DFT results

formula & symmetry & system & functional & calculated minimum direct energy gap [eV] & experiment \\
\hline
B3 ZnO & - & - & PBE0@PBE & 3.213 & band gap 3.27 eV (zinc blende) \\
GaAl3O6 & R3 & +1.5% shear strain between [11-20] and [1-100] & HSE06@PBE & 6.696 & GaAl3O6 (alloy, R-3c): band gap 7.88 eV (film, XPS energy-loss onset) \\
In2GaAlO6 & P-6m2 & +2.4% uniaxial strain along [0001] & optB88-vdW & 2.033 & - \\
InGaSTe & Fmmm, no. 69 & - & LAK & 0.482 & - \\
Sr$_{2}$ZrTiO$_{6}$ & P4/mmm, no. 123 & - & HSE & 3.625 & - \\
ZnHgSSe & P3m1, no. 156 & - & GW (G0W0 from PBE) & 0.798 & - \\
Y$_{2}$Pt$_{2}$O$_{7}$ & Fd$\bar{3}$m, no. 227 & - & r²SCAN & 2.227 & - \\
Ag$_{2}$SeBr$_{6}$ & Fm$\bar{3}$m, no. 225 & - & HSE06@PBE & 2.091 & - \\
GaSbSe$_{2}$Te & - & isolated sheet & HSE & 1.474 & - \\
MgSn$_{3}$O$_{4}$ & Cm, no. 8 & - & GW (G0W0 from PBE) & 1.879 & - \\
InGa3S4 & P3m1 & on the lattice of InGa3Se4 & PBE+D3(BJ) & 0.647 & - \\
zinc-blende GaAs & F-43m & - & GW (G0W0 from PBE) & 0.618 & band gap 1.42 eV (zincblende, 297 K, earlier measurement quoted from literature) \\
SrPbHf$_{2}$O$_{6}$ & P4/mmm, no. 123 & using the SrCaHf$_{2}$O$_{6}$ cell parameters & HSE06@PBE & 4.864 & - \\
Mg$_{5}$ZnO$_{6}$ & C2/m, no. 12 & - & PBE0 & 6.193 & - \\
Bi$_{3}$SbTe$_{6}$ & R3m, no. 160 & -1% equibiaxial strain in (0001) & r²SCAN+D3(BJ) & 0.642 & - \\
Li2TiO3 & C2/c & - & optB88-vdW & 2.477 & - \\
TaO2H & P4/mmm & on the lattice of TaO2F & HSE06@PBE & 2.899 & - \\
NaInO$_{2}$ & R$\bar{3}$m, no. 166 & -2% [11$\bar{2}$0] uniaxial strain & revPBE+D3(BJ) & 2.244 & unstrained NaInO2 (R-3m): band gap 3.9 eV (powder) \\
Sr$_{2}$ScNbO$_{6}$ & P4/mmm, no. 123 & - & AM05 & 0.865 & - \\
greenockite (CdS) & - & +2.4% [0001] uniaxial strain & GGA-PBEsol & 1.004 & unstrained CdS (P63mc): band gap 2.42 eV \\
Nb$_{2}$O$_{5}$ & I4/mmm, no. 139 & - & revTPSS & 1.114 & Nb2O5 (orthorhombic, Pbam): band gap 3.5 eV \\
antifluorite Li$_{2}$Te & - & - & GW (G0W0 from PBE) & 4.641 & - \\
GeSiO$_{4}$ & C222$_{1}$, no. 20 & ε = +2% along [001], all other strain components zero & GLLB-SC & 7.734 & - \\
SrLaAlO4 & I4mm & - & GW (G0W0 from PBE) & 5.298 & - \\
Mo4Se7Te & Cm & +1% uniaxial strain along [001] & r²SCAN+D3(BJ) & 1.209 & - \\
Al$_{2}$PAs & R3m, no. 160 & -0.5% equibiaxial strain in (0001) & AM05 & 2.171 & - \\
HgF2 & Fm-3m & - & PBE0@PBE & 3.752 & - \\
ScInN$_{2}$ & P4/mmm, no. 123 & ε = -1.5% along [100], all other strain components zero & GGA-PBE & 0.984 & - \\
GeSb2Se2Te2 & - & sheet & r²SCAN & 0.449 & - \\
YGaN$_{2}$ & P3m1, no. 156 & using the InGaN$_{2}$ cell parameters & HSEsol & 2.750 & - \\
LiIO3 & P63 & -2% biaxial strain in the (0001) plane & HSE06@PBE & 5.002 & - \\
CuMgHBr$_{2}$ & P2/m, no. 10 & - & PBEsol0 & 4.098 & - \\